Calculated properties

Calculations on rhombohedral Ca₂RuAuO₆ in R3 with DFT-HSE06 yield a maximum spin magnetic moment on a single atom of 1.426 Bohr magnetons.
Calculations on monoclinic titanium(IV) sulfide in C2/m with GFN1-xTB (tight binding) yield a theoretical direct band gap of 0.720 eV.
With DFT-HSE06, we obtain for monoclinic FePSe in P2₁/c a theoretical E_gap of 1.1 eV.
With optB88-vdW+SOC, we obtain for tetragonal Sc₃PtNi₂ in P4/mmm a density of electronic states g(E) within roughly 0.2 eV on either side of the Fermi level of 0.630 states/eV per atom.
Calculations on triclinic C₇H₅Br₂NO₂ in P1̄ (pressure: 1 GPa) with r²SCAN+D3(BJ) yield a lattice constant a of 4.149 Å, a b-axis lattice constant of 8.573 Å, a c of 11.46 Å, a mass density of 2.559 g/cc, a mean NN distance of 1.237 Å and a shortest O–neighbor distance in the first coordination shell of 0.978 Å. In the lab, C7H5Br2NO2 (P-1) shows a = 4.259, b = 8.674, c = 12.083 Å (single crystal, 293 K, single-crystal X-ray diffraction, on the paper's own axes).
With vdW-DF2, we obtain for trigonal Ga₄Al₂PSb₅ in P3m1 an atomic volume of 31 Å³ per atom.
Calculations on monoclinic C₄O₂Se₄ in P2₁/c (keeping the C₄O₂S₄ lattice) with r²SCAN+D3(BJ) yield a mh* (harmonic average over directions) of 2.178 m_e.
Calculations on tetragonal KLiZnTe₂ in I4̄m2 with WC yield a C33 of 39.54 GPa, a C44 of 6.74 GPa, a polycrystalline Poisson's ratio ν (Hill average) of 0.295, a longitudinal acoustic velocity (polycrystalline average) of 2.955 km/s, a polycrystalline shear wave velocity of 1.594 km/s and a ΘD (elastic) of 175.3 K.
With HSEsol, we obtain for monoclinic Pb₂CdSnTe₄ in P2/m a theoretical E_gap of 0.0 eV.
With DFT (LDA), we obtain for MnTe in P63/mmc (-2% biaxial strain in the (0001) plane) a density of electronic states g(E) within roughly 0.2 eV on either side of the Fermi level of 0.583 states/eV per atom, a mean magnitude of the group velocity on the Fermi surface of 2.549 10⁵ m/s, a maximum spin magnetic moment on a single atom of 3.407 Bohr magnetons, an E_strain of 4.840 meV per atom and a mean biaxial stress (tension positive) of -1.867 GPa. Experimentally, unstrained MnTe (NiAs type, P63/mmc) has an ordered moment of 5 μB (for Mn).
Calculations on hexagonal Zr₆GaSi in P6̄m2 with SCAN (remark: doubtful: it includes the strain energy of another functional's geometry) yield an E_form of -0.4 eV per atom.
With HISS, we obtain for tetragonal carbon disulphide in P4₂/mnm (pressure: 1 GPa) a theoretical E_gap of 3.7 eV.